First-principles data

Q: What does GGA-PBEsol give for MgZn2Se2Te (space group No. 8)?
A: The E_onset (α = 10 μm⁻¹) is 2.795 eV, the R(589 nm) is 25.18 %, the refractive index n (λ = 589 nm) is 3.001, the imaginary part of the refractive index at 589 nm is 0.195, the refractive index n (λ = 193 nm) is 1.953 and the imaginary part of the refractive index at 193 nm is 2.132.

Task: estimate the r²SCAN result for zinc selenide (space group No. 21).
Answer: E_onset (α = 10 μm⁻¹) 3.208 eV, R(589 nm) 27.18 %, refractive index n (λ = 589 nm) 3.173, imaginary part of the refractive index at 589 nm 0.122, refractive index n (λ = 193 nm) 1.912 and imaginary part of the refractive index at 193 nm 2.322
In the lab, ZnSe (F-43m) shows a refractive index of 2.42 (infrared).

Q: What does DSH give for NaAg3Al2B2S8 (space group No. 5)?
A: The E_onset (α = 10 μm⁻¹) is 4.625 eV, the R(589 nm) is 17.33 %, the refractive index n (λ = 589 nm) is 2.426, the imaginary part of the refractive index at 589 nm is 0.000, the refractive index n (λ = 193 nm) is 2.875 and the imaginary part of the refractive index at 193 nm is 1.372.

Task: estimate the HSE result for Cd2TiO4 (space group No. 95).
Answer: E_onset (α = 10 μm⁻¹) 4.215 eV, R(589 nm) 13.84 %, refractive index n (λ = 589 nm) 2.185, imaginary part of the refractive index at 589 nm 0.000, refractive index n (λ = 193 nm) 1.944 and imaginary part of the refractive index at 193 nm 1.084

Task: estimate the HSE result for SrCaNi4F12 (space group C2/m).
Answer: E_onset (α = 10 μm⁻¹) 9.285 eV, R(589 nm) 3.099 %, refractive index n (λ = 589 nm) 1.427, imaginary part of the refractive index at 589 nm 0.000, refractive index n (λ = 193 nm) 1.541 and imaginary part of the refractive index at 193 nm 0.017

Task: estimate the r2SCAN+D3(BJ) result for La2Bi2O4I3Br (space group No. 107).
Answer: E_onset (α = 10 μm⁻¹) 3.452 eV, R(589 nm) 19.43 %, refractive index n (λ = 589 nm) 2.576, imaginary part of the refractive index at 589 nm 0.000, refractive index n (λ = 193 nm) 1.886 and imaginary part of the refractive index at 193 nm 1.593

Q: What does r²SCAN give for a neutral O vacancy in CdO (space group Pm-3n) (24-atom cell)?
A: The E_onset (α = 10 μm⁻¹) is 1.430 eV, the R(589 nm) is 21.21 %, the refractive index n (λ = 589 nm) is 2.228, the imaginary part of the refractive index at 589 nm is 0.944, the refractive index n (λ = 193 nm) is 1.629 and the imaginary part of the refractive index at 193 nm is 0.526.

Q: What does r²SCAN give for Cu at the Mo position (Cu(Mo)) (site 1 of 2) in β-magnesium molybdate (1 in 4)?
A: The E_onset (α = 10 μm⁻¹) is 1.729 eV, the R(589 nm) is 13.77 %, the refractive index n (λ = 589 nm) is 2.070, the imaginary part of the refractive index at 589 nm is 0.421, the refractive index n (λ = 193 nm) is 1.758 and the imaginary part of the refractive index at 193 nm is 0.665.

Q: What does r²SCAN give for chalcopyrite ZnSiAs2 (space group I-42d)?
A: The E_onset (α = 10 μm⁻¹) is 2.356 eV, the R(589 nm) is 37.15 %, the refractive index n (λ = 589 nm) is 4.121, the imaginary part of the refractive index at 589 nm is 0.070, the refractive index n (λ = 193 nm) is 1.526 and the imaginary part of the refractive index at 193 nm is 2.613.
Experiment gives it a refractive index of 3.1 (experimental value quoted from a compilation).

Task: estimate the r²SCAN result for ScGa3Al2N6 (space group No. 3).
Answer: E_onset (α = 10 μm⁻¹) 4.275 eV, R(589 nm) 16.62 %, refractive index n (λ = 589 nm) 2.377, imaginary part of the refractive index at 589 nm 0.000, refractive index n (λ = 193 nm) 2.889 and imaginary part of the refractive index at 193 nm 1.751

Task: estimate the PBE0 result for wurtzite AlN (space group P63mc).
Answer: E_onset (α = 10 μm⁻¹) 7.308 eV, R(589 nm) 10.46 %, refractive index n (λ = 589 nm) 1.956, imaginary part of the refractive index at 589 nm 0.000, refractive index n (λ = 193 nm) 2.386 and imaginary part of the refractive index at 193 nm 0.019
In the lab, it shows a refractive index of 2.11 (at 1550 nm, 300 K).

Q: What does GGA-PBEsol give for Al5GaN5P (space group No. 146)?
A: The E_onset (α = 10 μm⁻¹) is 3.722 eV, the R(589 nm) is 20.56 %, the refractive index n (λ = 589 nm) is 2.659, the imaginary part of the refractive index at 589 nm is 0.001, the refractive index n (λ = 193 nm) is 2.849 and the imaginary part of the refractive index at 193 nm is 1.869.